Calculated properties

Task: estimate the DFT (r2SCAN) result for LiSc(CN2)2 (Pbcn, No. 60).
Answer: effective mass of holes in the a direction 1.1 mₑ, c-axis hole effective mass 1.4 mₑ and hole mass along the b-axis 1.4 mₑ

Q: What does DFT (r2SCAN) give for LaTeO4F (C2/m, No. 12)?
A: The atomic volume is 18.6 A^3/atom.

Q: What does DFT (r2SCAN) give for Zr2Pt2Zn3 (C2/m)?
A: The reflectivity for light of wavelength 450 nm is 46 %, the reflectivity for light of wavelength 550 nm is 50 %, the reflectivity for light of wavelength 633 nm is 54 % and the reflectivity for light of wavelength 650 nm is 55 %.

Task: estimate the DFT (r2SCAN) result for Ba2Ag2SeSF2 (P4mm, No. 99).
Answer: electron effective mass for density of states calculations 0.39 mₑ, conduction band effective density of states N_c at 300 K 6e+18 per cm³, spacing of the two lowest CBs 1.22 eV, valence-band hole effective mass 1.0 mₑ, m_dh* 3.2 mₑ and valence-band effective DOS at 300 K 1.4e+20 per cm³

Task: estimate the DFT (r2SCAN) result for AgGa4 (Imma, No. 74).
Answer: real dielectric function ε_1(633 nm) -36 and imaginary relative permittivity (2nk) at 633 nm 25

Task: estimate the DFT (r2SCAN) result for Y3Ru2 (P63/m).
Answer: 4d orbital population per Y atom (occupied states) 1.9, DOS-weighted average of E − E_F over occupied Y 4d states -1.84 eV, 4d orbital population per Ru atom (occupied states) 7.5 and DOS-weighted average of E − E_F over occupied Ru 4d states -1.98 eV

Task: estimate the DFT (r2SCAN) result for Sc3CuSi2 (Pnma, No. 62).
Answer: real dielectric function ε_1(633 nm) -0.17 and imaginary relative permittivity (2nk) at 633 nm 19

Q: What does DFT (r2SCAN) give for Ca3Zn8Al (R3m, No. 160)?
A: The L* is 91, the a* coordinate in CIELAB color space is -1, the CIE 1976 b* coordinate is 0.00 and the chroma (C*_ab) is 1.

Task: estimate the DFT (r2SCAN) result for Ca3Al2As4 (Pnnm, No. 58).
Answer: energy offset between the first and second valence bands 0.00 eV

Task: estimate the r2SCAN+rVV10 result for BiSn4Te3 (I4/mmm).
Answer: ⟨q_Bader⟩(Bi) -0.28 e, ⟨q_Bader⟩(Sn) 0.56 e and ⟨q_Bader⟩(Te) -0.66 e

Q: What does DFT (r2SCAN) give for Ag5Al3 (Pmm2, No. 25)?
A: The abs. cross section per particle volume (small sphere in water, 400–700 nm) is 14 μm²/μm³ and the abs. cross section per particle volume (small sphere in water, 700–1350 nm) is 2.4 μm²/μm³.

Task: estimate the DFT (r2SCAN) result for LaNiPt (P-6m2, No. 187).
Answer: real dielectric function ε_1(633 nm) 1.3 and imaginary relative permittivity (2nk) at 633 nm 23

Q: What does DFT (r2SCAN) give for Y2MgAu3 (P-3m1, No. 164)?
A: The ρ × λ (worst axis) is 17.8 ×10⁻¹⁶ Ω m².

Measurements on Yb (Fm-3m) find a Young's modulus of 23.9 GPa (CRC handbook value) and a bulk modulus of 13.3 GPa (298 K, isothermal). Measurements on Yb (fcc, Fm-3m) find a density of 6.97 g/cm³ (293 K, X-ray diffraction). Measurements on Yb (α) find a Poisson's ratio of 0.207. Measurements on Yb (β) find a shear modulus of 9.9 GPa (298 K).
Task: estimate the DFT (r2SCAN) result for ytterbium (Im-3m, No. 229).
Answer: shear modulus of elasticity 16.6 GPa, Young's modulus 39.7 GPa, negative ratio of transverse to axial strain 0.20, volumetric mass density 8.52 g cm⁻³, bulk modulus 21.8 GPa and universal elastic anisotropy index 2.2

Task: estimate the hybrid DFT (HSE06) result for NaNiRuF6 (C2/m).
Answer: largest unsigned sphere-projected magnetic moment among nickel sites 1.76 μB and largest unsigned sphere-projected magnetic moment among ruthenium sites 0.65 μB

Task: estimate the DFT (r2SCAN) result for Sc4Pd2InGa (R-3m, No. 166).
Answer: ⟨q_Bader⟩(Sc) 1.53 e, ⟨q_Bader⟩(Pd) -1.72 e, ⟨q_Bader⟩(In) -1.08 e and ⟨q_Bader⟩(Ga) -1.59 e

Task: estimate the DFT (r2SCAN) result for Pd3Zn (I4/mmm, No. 139).
Answer: DOS at E_F 0.56 per eV per atom

Task: estimate the r2SCAN+rVV10 result for RbSrAsS4 (P2_1/m, No. 11).
Answer: ⟨q_Bader⟩(Rb) 0.84 e, ⟨q_Bader⟩(Sr) 1.56 e, ⟨q_Bader⟩(As) 1.19 e and ⟨q_Bader⟩(S) -0.90 e

Task: estimate the DFT (r2SCAN) result for Sr(PF6)F (P-1, No. 2).
Answer: mean atoms-in-molecules (AIM) basin volume for Sr 17.0 Å³, mean atoms-in-molecules (AIM) basin volume for P 2.1 Å³ and mean atoms-in-molecules (AIM) basin volume for F 14.0 Å³

Q: What does hybrid DFT (HSE06) give for K2BaNpTe4 (P2/m, No. 10)?
A: The computed band gap is 1.01 eV.

Task: estimate the DFT (r2SCAN) result for SrHg2O2Cl2 (P21/c).
Answer: B_0 46 GPa

Task: estimate the r2SCAN+rVV10 shifted to the HSE06 gap result for KCdICl2 (Cmcm, No. 63).
Answer: index of refraction along a at a wavelength of 589 nm 1.99, n (E ∥ b, λ = 589 nm) 1.91 and refractive index along the c axis at 589 nm 1.99

Q: What does r2SCAN+rVV10 give for La3NSe2 (C2/c)?
A: The real dielectric function ε_1(633 nm) is 1.5 and the imaginary relative permittivity (2nk) at 633 nm is 1.9.

Q: What does r2SCAN+U give for Na2InCrO4 (P2/m, No. 10)?
A: The electron effective mass m* is 0.42 mₑ.

Task: estimate the DFT (r2SCAN) result for RhPt2Ga8 (C2/m, No. 12).
Answer: interband ε_2 at 3 eV 18 and interband ε_2 at 5 eV 9.3

Q: What does DFT (r2SCAN) give for double perovskite Cs2KInF6?
A: The mean atoms-in-molecules (AIM) basin volume for Cs is 35.3 Å³, the mean atoms-in-molecules (AIM) basin volume for K is 17.9 Å³, the mean atoms-in-molecules (AIM) basin volume for In is 10.9 Å³ and the mean atoms-in-molecules (AIM) basin volume for F is 16.5 Å³.

Task: estimate the DFT (r2SCAN) result for SrAg2TiS4 (I222, No. 23).
Answer: c-axis hole effective mass 0.21 mₑ, effective mass of holes in the a direction 0.42 mₑ and hole mass along the b-axis 0.51 mₑ

Task: estimate the DFT (r2SCAN) result for the 193Ir Mössbauer spectrum of V2Ir3Pt (Cmmm, No. 65).
Answer: average isomer shift relative to Ir metal 0.69 mm/s

Q: What does DFT (r2SCAN) give for ZrNiPtZn (I-4m2, No. 119)?
A: The Ni NQCC (absolute value) is 17.9 MHz, the frequency of the uppermost Ni NQR line is 8.95 MHz, the V_zz at the Zn nucleus is 0.31 ×10²¹ V/m², the EFG asymmetry parameter η at the Zn site is 0.00, the Zn NQCC (absolute value) is 0.903 MHz and the frequency of the uppermost Zn NQR line is 0.271 MHz.

Task: estimate the DFT (r2SCAN) result for Fe2IrPt5 (Pbam, No. 55).
Answer: DOS at E_F 0.64 per eV per atom

Q: What does DFT (r2SCAN) give for SrHgZn2F8 (I-4, No. 82)?
A: The ΔH_f is -2.73 eV atom⁻¹.

Task: estimate the DFT (r2SCAN) result for Mn6NiGaN2 (Fm-3m).
Answer: ΔH_f -0.39 eV atom⁻¹